Simulation summary

DFT-PBEsol gives MnFeC₂O₆ (#155) (2/2 SL) (remark: not the ground state) a net magnetic moment of 0.9 μB/atom.
PET-OMat-S+D3(BJ) (machine-learned potential) gives CaH2 (Fm-3m) a longitudinal speed of sound in a polycrystal of 7.496 km/s, a transverse speed of sound in a polycrystal of 4.581 km/s and an elastic Debye temperature of 643.7 K.
vdW-DF-C09 gives a sheet of BiSbSe3 (two layers, turned 180°, Se over Sb) (remark: doubtful) an electron affinity of 5.0 eV.
PET-OMAD-S (machine-learned potential) gives Li₂Cu₂TiS₄ (#8) (2/2 SL) a bulk modulus of 50 GPa.
DFT-PBE predicts that a two-dimensional structure of CdSc₂Se₄ has an ionization energy of 5.4 eV.
rVV10 gives Au2Bi2PNCl2 (R3m) (2 + 2 superlattice) a volume of 25 Å³/atom.
PET-OMat-S (machine-learned potential) predicts that Ti2CoCu (P4/nmm) has a volume of 14 Å³/atom.
DFT-PBE predicts that HfZrCN (#156) (4/4 SL) (remark: doubtful: it includes the strain energy of another functional's geometry) has a formation energy of -1.3 eV/atom.
As measured, LiTaO3 (R3c) has a volume of 10.57 Å³/atom (293 K, diffraction). PET-OMat-S+D3(BJ) (machine-learned potential) predicts that ferroelectric LiTaO3 (R3c) has a volume of 11 Å³/atom.
DFT-PBEsol gives Hf₂WMoSi₄ (#25) a formation energy of -0.4 eV/atom.
DFT-r2SCAN gives SiGe (Pmma) (4 + 4 superlattice) a density of 3.913 g/cm³, a mean distance to the nearest neighbour of 2.394 Å, a lattice constant a of 3.929 Å, a lattice constant b of 3.926 Å, a lattice constant c of 11.08 Å and a mean distance from Ge to its 4 nearest neighbours of 2.426 Å.
DFT-PBEsol gives Eu4SeSTe2 (P4/mmm) (1 + 1 superlattice) a volume of 29 Å³/atom.
In experiments on ZnSe (F-43m), the volume is 22.76 Å³/atom (diffraction). DFT (LDA) gives 4H-zinc selenide a volume of 22 Å³/atom.
DFT-PBEsol predicts that Al₃PAs₂ (#44) has a formation energy of -0.5 eV/atom.
DFT-r2SCAN predicts that PtNiSi₂ (#31) (remark: doubtful: it includes the strain energy of another functional's geometry) has a formation energy of -0.6 eV/atom.
As measured, GaN (P63mc) has a band gap of 3.4 eV (2H). PBE0@PBE predicts that gallium nitride has a calculated band gap of 3.9 eV.